Calculated properties

Crystal  Space group  System  Functional  Remark  Result  measured
P$_4$SeO$_7$  P$\bar{1}$, no. 2  at 2 GPa  rev-vdW-DF2  -  longest distance from O to its first shell of neighbours 1.718 Å; change in volume -10.28 %  -
In$_3$PtPd$_2$Zr$_3$  P$\bar{6}$2m, no. 189  -  r2SCAN+rVV10  -  volume 19.3 Å³/atom  -
Mg$_2$SnF$_6$  P$\bar{6}$2m, no. 189  -  HSE06@PBE  -  calculated smallest direct gap 5.457 eV  -
β-mercury sulfide  -  +3.6% uniaxial strain along [110]  LDA  -  volume 24.9 Å³/atom  unstrained HgS (F-43m): volume 25.05 Å³/atom (diffraction)
Ni$_2$Zr$_2$GeSb  I$\bar{4}$2d, no. 122  -  PBEsol  -  formation energy -0.76 eV/atom  -
Ge$_6$Se$_5$Te  C2/m, no. 12  at 1 GPa  r2SCAN  -  lattice constant a 17.50 Å; lattice constant b 3.964 Å; lattice constant c 8.190 Å; density 5.743 g/cm³; mean distance to the nearest neighbour 2.682 Å; shortest distance from Te to its first shell of neighbours 2.910 Å  -
IrPbF$_6$  R$\bar{3}$, no. 148  -  PBEsol  -  formation energy -1.80 eV/atom  -
ordered CaHf$_{0.5}$Ti$_{0.5}$O$_3$  I4/m, no. 87  -  PBEsol  -  volume 11.9 Å³/atom  -
PbGe$_4$SiN$_8$  I$\bar{4}$, no. 82  +1.6% uniaxial strain along [001], other dimensions held  r2SCAN  -  energy relative to the unstrained cell 2.219 meV/atom; uniaxial stress, positive in tension 4.186 GPa  -
CaCrCoC2  I-4m2  spins up-up-down  r2SCAN  -  density of states within about 0.4 eV of the Fermi level 0.437 states/eV per atom; spin polarisation near the Fermi level 0.12 %  -
AgPtF$_6$  R$\bar{3}$, no. 148  started as R-3  r2SCAN  -  formation energy -1.45 eV/atom  -
OsCl4  Cmmm  -1% biaxial strain in the (001) plane  r2SCAN+D3(BJ)  -  magnetic moment 0.00 μB/atom  -
NiO$_2$ (nickel dioxide)  Fm$\bar{3}$m, no. 225  -  rVV10+SOC  -  density of states within about 0.2 eV of the Fermi level 0.791 states/eV per atom  -
C$_{10}$H$_6$O$_6$  C2/c, no. 15  at 3 GPa  rVV10  doubtful  hole mass (harmonic mean over directions) 2.000 m_e  -
Cu$_3$Co$_2$  R$\bar{3}$m, no. 166  -  HSE06  -  density of states within about 0.2 eV of the Fermi level 0.293 states/eV per atom; spin polarisation near the Fermi level -25.46 %; largest spin moment on one atom 2.134 μB  -
IrNiCo$_2$Hf$_4$  Pmm2, no. 25  -  PBEsol  -  volume 15.9 Å³/atom  -
AlFe$_6$Ge  P$\bar{6}$m2, no. 187  spins alternating (0001) planes  PBEsol  -  volume 11.1 Å³/atom  -
Pt$_3$ReY$_2$Si$_4$  P$\bar{4}$m2, no. 115  -  WC  -  volume 16.9 Å³/atom  -
Zn2AgS4  Fd-3m  on the lattice of Co2AgS4  HSE06  -  density of states within about 0.4 eV of the Fermi level 0.553 states/eV per atom  -
AlB2-type NbB2  P6/mmm  +3.6% biaxial strain in the (10-10) plane  r2SCAN  -  volume 9.7 Å³/atom  -
Pd$_4$FeTa  Cmmm, no. 65  -  PBEsol  -  magnetic moment 0.00 μB/atom  -
C18H10I2N2  P21/c  -  HISS  -  electron effective mass 2.76 m_e  -
B2 AlIr  -  +0.75% biaxial strain in the (111) plane  HSE06  -  volume 13.5 Å³/atom  -
GaMg  C2/m, no. 12  -  vdW-DF-cx  -  density of states within about 0.2 eV of the Fermi level 0.373 states/eV per atom; mean Fermi velocity 10.78 10⁵ m/s  -